- NiCd in Pnma: r²SCAN density of states N(E) averaged over approximately E_F ± 0.2 eV 0.599 states/eV per atom
- LiAcPH in P4/nmm: SevenNet-0 (machine-learned potential) (remark: without LO-TO splitting) highest Γ-point phonon frequency 912 1/cm
- Rb4TlBr5 in I4: HSE12s C44 4.20 GPa, highest zone-center phonon frequency of the computed cell 88.86 1/cm, Poisson's ratio ν_H in the Hill approximation 0.286, longitudinal sound velocity v_l (polycrystalline) 2.447 km/s, S-wave velocity of the polycrystalline material 1.339 km/s, θ_D from the mean sound velocity 128.7 K
- B3N2P in P3m1: GFN1-xTB (tight binding) θ_D from the mean sound velocity 1366 K
- HfTi2SnC4 in P3m1: GGA-PBEsol (remark: doubtful) average high-frequency dielectric constant 18.25, average κ_L at 300 K 33.57 W m⁻¹ K⁻¹, 300 K lattice thermal conductivity (LTC) transverse to the c axis 42.78 W m⁻¹ K⁻¹, phonon thermal conductivity along the c-axis at 300 K 15.15 W m⁻¹ K⁻¹, directionally averaged lattice thermal conductivity at 300 K without isotope scattering 36.34 W m⁻¹ K⁻¹, directionally averaged long-wavelength refractive index 4.272
- Y2Co2In in Immm, on the lattice of Y2Ir2In: r²SCAN (remark: without LO-TO splitting) highest Γ-point phonon frequency 266 1/cm
- ScGaAl2N4 in P2/m: GGA-PBEsol (remark: without LO-TO splitting) highest Γ-point phonon frequency 715 1/cm
- PdSi in P4/nmm: HSEsol+SOC (remark: without LO-TO splitting) highest Γ-point phonon frequency 371 1/cm
- MnSi2 in P6422: SevenNet-0 (machine-learned potential) cell volume per atom 11.6 A^3/atom
- In2Ga2Se2STe in Cm: r²SCAN+D3(BJ) cell volume per atom 27.7 A^3/atom
- NbPt3 in Pm-3m, -0.5% (001) biaxial strain: HSE density of states N(E) averaged over approximately E_F ± 0.2 eV 1.088 states/eV per atom, mean Fermi velocity ⟨v_F⟩ 2.863 10⁵ m/s, strain energy 0.573 meV per atom, half-trace of the in-plane stress tensor (compression negative) -1.393 GPa
- CsAgF5 in C2/m: r²SCAN density of states N(E) averaged over approximately E_F ± 0.2 eV 0.074 states/eV per atom
- Ti6Ga2C in P4/mmm, +1% strain applied along the [001] axis: LAK density of states N(E) averaged over approximately E_F ± 0.2 eV 0.925 states/eV per atom
- InAl2NAs2 in P3m1, +1.5% (0001) biaxial strain: r²SCAN unit-cell edge length a 3.917 Å, lattice parameter c 9.300 Å, mass density 4.471 g/cm³, mean NN distance 2.224 Å, shortest center-to-vertex distance in the As coordination polyhedron 2.419 Å, distance from As to its farthest first-shell neighbor 2.627 Å
- Ba2ReH7 in Cm: GGA-PBEsol electron effective mass 0.81 m0
- Na3Li3TePo2 in Imm2: r²SCAN highest zone-center phonon frequency of the computed cell 261.4 1/cm, energy of mixing ΔE_mix (reference states: Na6TePo2 and Li6TePo2, both in space group Immm) 40.75 meV per atom
- Mg3CdTe4 in P-43m, at 1 gigapascals: M11 calculated VBM–CBM gap 7.09 eV [measured: Mg3CdTe4 (alloy, F-43m): band gap 2.8 eV (film)]
- Ti6CuRu2Zn3 in Cmmm: GGA-PBEsol longitudinal sound velocity v_l (polycrystalline) 5.670 km/s, S-wave velocity of the polycrystalline material 2.788 km/s, θ_D from the mean sound velocity 382.0 K
- CaPtSiN in P4/nmm: GGA-PBEsol (remark: without LO-TO splitting) highest Γ-point phonon frequency 996 1/cm
- Zn2STe in P3m1, -1.5% strain applied along the [0001] axis: HSE calculated VBM–CBM gap 1.28 eV [measured: unstrained ZnS0.5Te0.5 (alloy): band gap 2.36 eV]
- ZrP2O6F2 in P-3m1, +1% biaxial strain in the (0001) plane: HSE06+D3(BJ) calculated minimum direct band gap 5.971 eV, strain energy 1.634 meV per atom, half-trace of the in-plane stress tensor (compression negative) 1.929 GPa
- PbZnTe2 in P-4m2: GGA-PBEsol enthalpy of formation -0.20 eV per atom
- AlSe in R3m: r²SCAN+D3(BJ) cell volume per atom 24.9 A^3/atom
- Sn2TiS3Se3 in P3m1: r²SCAN+D3(BJ) min. optical phonon freq. at Γ (imag. as negative) 19.95 1/cm
- LaPtSn in P-6m2, -3.6% (11-20) biaxial strain: GGA-PBEsol (remark: doubtful) strain energy 22.25 meV per atom
- NbCu in P4/mmm, with the lattice vectors of NbPt: GGA-PBEsol ρλ figure of merit for basal-plane transport 4.892 10⁻¹⁶ Ω m², ρλ product along [001] 10.32 10⁻¹⁶ Ω m²
- Sr2AgSi in Amm2: GGA-PBEsol cell volume per atom 29.1 A^3/atom
- SrSnS3 in C2/m: r²SCAN min. optical phonon freq. at Γ (imag. as negative) -51.45 1/cm
- ZrAg2In in F-43m: r²SCAN electron-phonon coupling constant λ 0.545, mean free path l_e of conduction electrons at 300 K 4.914 nm
- Cu2CaGeTe4 in I-42m, -2.4% (100) biaxial strain: GGA-PBEsol strain energy 2.971 meV per atom, half-trace of the in-plane stress tensor (compression negative) -0.675 GPa
- AgSO4 in P-1: r²SCAN unit-cell edge length a 4.711 Å, b-axis lattice constant 4.761 Å, lattice parameter c 8.219 Å, mass density 4.113 g/cm³, mean NN distance 1.592 Å
- ZrAuZn4 in P6/mmm, under biaxial strain of +1.6% in the (11-20) plane, other dimensions fixed: r²SCAN min. optical phonon freq. at Γ (imag. as negative) 60.89 1/cm